{"formula": "SiO2", "sg": "Ima2", "case": "-1.6% biaxial strain in the (001) plane", "xc": "DFT-PBE", "computed bandgap [eV]": 6.7, "experiment": "unstrained SiO2 (quartz, P3121): band gap 9.0 eV (approximate)"}
{"formula": "GeSiO4", "sg": "P1", "case": "P1 order with 50% unlike pairs", "xc": "PBEsol+D3(BJ)", "remark": "doubtful: it includes the strain energy of another functional's geometry", "energy relative to the C2 ordering with 75% unlike pairs [meV per atom]": -4.908}
{"formula": "ordered GaSe0.5S0.5", "sg": "P3m1, #156", "case": "+2% uniaxial strain along [1-100]", "xc": "HSE06@PBE", "computed lowest direct band-gap energy E_dir [eV]": 1.672}
{"formula": "MgIn2Te4", "sg": "I-4", "xc": "SevenNet-l3i5+D3(BJ) (machine-learned potential)", "volume [Å³ per atom]": 34}
{"formula": "PdNiAg2", "sg": "Pmmm, #47", "case": "+1.6% biaxial strain in the (010) plane", "xc": "DFT (r2SCAN)", "total magnetic moment per atom [Bohr magnetons per atom]": 0.2}
{"formula": "Ru3Mo", "sg": "Pmmm, #47", "xc": "PET-MAD-S 1.6 (machine-learned potential)", "volume [Å³ per atom]": 14}
{"formula": "InTiF4", "sg": "P-43m, #215", "xc": "DFT (r2SCAN)", "total magnetic moment per atom [Bohr magnetons per atom]": 0.2}
{"formula": "CrPtO2", "sg": "C2/m", "case": "+2% biaxial strain in the (010) plane", "xc": "DFT-PBE", "computed bandgap [eV]": 0.0}
{"formula": "Hf9V3WAs", "sg": "P63/mmc, #194", "xc": "DFT-PBE", "total magnetic moment per atom [Bohr magnetons per atom]": 0.0}
{"formula": "TiNbO4", "sg": "Cmmm, #65", "xc": "DFT-PBEsol", "a-axis length [Å]": 6.621, "b lattice parameter [Å]": 6.758, "cell parameter along the c axis [Å]": 2.952, "volumetric mass density [g/cm³]": 5.148, "mean nearest-neighbor separation [Å]": 1.981}
{"formula": "Al3InP2As2", "sg": "Fmm2, #42", "xc": "DFT-PBE", "a-axis length [Å]": 8.082, "b lattice parameter [Å]": 8.108, "cell parameter along the c axis [Å]": 11.44, "volumetric mass density [g/cm³]": 3.613, "mean nearest-neighbor separation [Å]": 2.439}
{"formula": "Th3Cd5", "sg": "Cmcm, #63", "xc": "DFT-PBEsol", "volume [Å³ per atom]": 26}
{"formula": "ordered W0.125Mo0.875N", "sg": "Cm, #8", "case": "at 3 GPa", "xc": "RPBE", "electronic density of states near the Fermi level (within about 0.4 eV) [states/eV per atom]": 0.402}
{"formula": "WMoS2Se2", "sg": "P-6m2", "case": "-3% biaxial strain in the (0001) plane", "xc": "HSE06@PBE", "computed lowest direct band-gap energy E_dir [eV]": 1.823, "experiment": "WMoS2Se2 (alloy, P63/mmc): optical gap 1.74 eV (nanostructure, UV-Vis absorbance)"}
{"formula": "Cu2O", "sg": "Pn-3m, #224", "xc": "DFT (LDA)", "volume [Å³ per atom]": 12, "experiment": "volume 12.96 Å³/atom (diffraction)"}
{"formula": "Nb3AsP2", "sg": "Cm, #8", "case": "Cm order with 42% unlike pairs", "xc": "DFT (r2SCAN)", "electronic density of states near the Fermi level (within about 0.4 eV) [states/eV per atom]": 0.253}
{"formula": "Zn2CdHgS4", "sg": "P-42m", "xc": "PET-OMat-S (machine-learned potential)", "formation energy per atom [eV atom⁻¹]": -0.6}
{"formula": "AuGaSeTe", "sg": "P3m1, #156", "xc": "DFT-PBEsol", "a-axis length [Å]": 4.283, "cell parameter along the c axis [Å]": 6.873, "volumetric mass density [g/cm³]": 7.199, "mean nearest-neighbor separation [Å]": 2.508}
{"formula": "In4PAs2Sb", "sg": "R3m, #160", "xc": "GFN1-xTB (tight binding)", "remark": "without LO-TO splitting", "highest-frequency Γ mode without LO–TO splitting [cm-1]": 327}
{"formula": "monoclinic TiO", "case": "-3% biaxial strain in the (001) plane, other dimensions held", "xc": "GFN1-xTB (tight binding)", "remark": "doubtful: it relaxed to a cell whose proportions differ from the given one's by over 8%", "computed bandgap [eV]": 0.0}
{"formula": "RuFe2Pt", "sg": "P4/mmm, #123", "xc": "SCAN", "remark": "not the ground state", "total magnetic moment per atom [Bohr magnetons per atom]": 2.1}
{"formula": "1T-SnSSe", "xc": "DFT (LDA)", "computed bandgap [eV]": 0.6, "experiment": "SnSSe (alloy, P-3m1): band gap 1.59 eV (nanostructure, diffuse reflectance)"}
{"formula": "ScAlBN3", "sg": "P3m1, #156", "xc": "PET-OMAD-S (machine-learned potential)", "lowest optical-branch frequency at the BZ center (negative for an imaginary mode) [cm-1]": 40.62}
{"formula": "DyMn6Sn4Ge2", "sg": "P6/mmm, #191", "xc": "DFT-PBE", "volume [Å³ per atom]": 17}
{"formula": "InBN2", "sg": "P-4m2, #115", "case": "+1.5% uniaxial strain along [110], other dimensions held", "xc": "revPBE", "computed bandgap [eV]": 0.6}
{"formula": "Ta3W2C5", "sg": "Immm", "case": "-1% biaxial strain in the (001) plane", "xc": "DFT-PBE", "d_max from W to its first coordination shell [Å]": 2.237, "ε_⊥ (normal to the (001) plane) [%]": 0.717}
{"formula": "SrCdRuO4", "sg": "I4mm, #107", "xc": "DFT-PBEsol", "electronic density of states near the Fermi level (within about 0.2 eV) [states/eV per atom]": 0.454, "DOS spin polarization near E_F [%]": 8.32, "largest atomic spin magnetic moment [μ_B]": 0.087}
{"formula": "GeSSe", "case": "sheet, on the lattice of SnSSe", "xc": "HSE03", "computed lowest direct band-gap energy E_dir [eV]": 1.290}
{"formula": "CuAl2-type AgIn2", "case": "+3.6% biaxial strain in the (100) plane", "xc": "DFT (LDA)", "electronic density of states near the Fermi level (within about 0.2 eV) [states/eV per atom]": 0.372}
{"formula": "TaNb2N3", "sg": "C2/m, #12", "xc": "DFT (r2SCAN)", "electronic density of states near the Fermi level (within about 0.4 eV) [states/eV per atom]": 0.166}
{"formula": "MoCoAl2", "sg": "P4/mmm, #123", "xc": "MACE-MPA-0 (machine-learned potential)", "Voigt–Reuss–Hill shear modulus [GPa]": 67.76, "polycrystalline Young's modulus (Hill) [GPa]": 179.7, "C11 [GPa]": 254.6, "C12 [GPa]": 133.8, "C13 [GPa]": 143.5, "C33 [GPa]": 202.6}
{"formula": "H2MnO2", "case": "two-dimensional crystal, +2% biaxial strain in its plane", "xc": "DFT (r2SCAN)", "ionisation energy [eV]": 2.3}